First-principles data

At the r2SCAN+rVV10 level, trigonal KAgMnCl6 (P312) (remark: doubtful) shows a hole effective mass (harmonic mean over directions) of 3.338 m₀. According to HSE06, monoclinic Nb2PdTe4 (C2/m) has a ΔE_f of -0.6 eV/atom. At the PBEsol level, hexagonal ZrPo (P6_3/mmc) shows a ΔE_f of -0.3 eV/atom. At the MACE-MPA-0 (machine-learned potential) level, tetragonal hafnium silicate (HfSiO4) (I4_1/amd) (under biaxial strain of +0.5% in the (001) plane) shows a cell volume per atom of 11 Å3/atom. Experiment gives unstrained HfSiO4 (I41/amd) a volume of 10.73 Å³/atom (diffraction). According to r2SCAN, Y2CoMnCSi2 (Cm) has a cell volume per atom of 15 Å3/atom. At the r2SCAN+SOC level, cubic NbIrPb (F-43m) shows a calculated band-gap energy of 0.8 eV. At the WC level, trigonal CoBi2O6 (P-31m) (remark: doubtful: it includes the strain energy of another functional's geometry) shows a ΔE_f of -0.7 eV/atom. According to WC, In2AlP2As (P3m1) has a calculated band-gap energy of 0.5 eV. At the SevenNet-0 (machine-learned potential) level, monoclinic ScAg5 (C2/m) shows a G_H of 17.57 GPa, a polycrystalline Young's modulus (Hill) of 49.20 GPa, a Hill-averaged Poisson ratio of 0.400, a polycrystalline longitudinal sound velocity of 3.470 km/s, a polycrystalline shear wave velocity of 1.416 km/s and a Debye temperature from elastic constants of 180.6 K. According to evGW@r2SCAN, cotunnite-type lead bromide has a calculated lowest direct band-gap energy E_dir of 4.766 eV. Experimentally, it has a band gap of 4.23 eV (from exciton spectrum). At the PET-OMat-S (machine-learned potential) level, trigonal CaScPd2As2 (P-3m1) shows a G_H of 28.02 GPa, a polycrystalline Young's modulus (Hill) of 75.36 GPa, an elastic stiffness constant C11 of 148.5 GPa, an elastic stiffness constant C12 of 77.37 GPa, an elastic stiffness constant C13 of 58.62 GPa and an elastic stiffness constant C33 of 84.83 GPa. According to MACE-MPA-0 (machine-learned potential), tetragonal BaSr2MgBi2O (I4mm) has a cell volume per atom of 34 Å3/atom. According to HSE06, rhombohedral lithium antimonate (LiSbO3) (R-3c) has a ΔE_f of -1.7 eV/atom. At the rVV10 level, orthorhombic Co2Te (Cmcm) shows a calculated band-gap energy of 0.0 eV. According to r2SCAN+D3(BJ), hexagonal Ag2PbSnO4 (P-6m2) (at 9 GPa) has a calculated lowest direct band-gap energy E_dir of 0.729 eV. According to r2SCAN, tetragonal Ba3ZnAs2O (P4/mmm) (at 1 GPa) has an onset energy of strong light absorption (abs. coeff. 10/μm) of 1.934 eV, a reflectivity at 589 nm of 23.98 %, an index of refraction at 589 nm of 2.798, a 589 nm extinction coefficient of 0.546, an index of refraction at 193 nm of 1.576 and a 193 nm extinction coefficient of 1.664.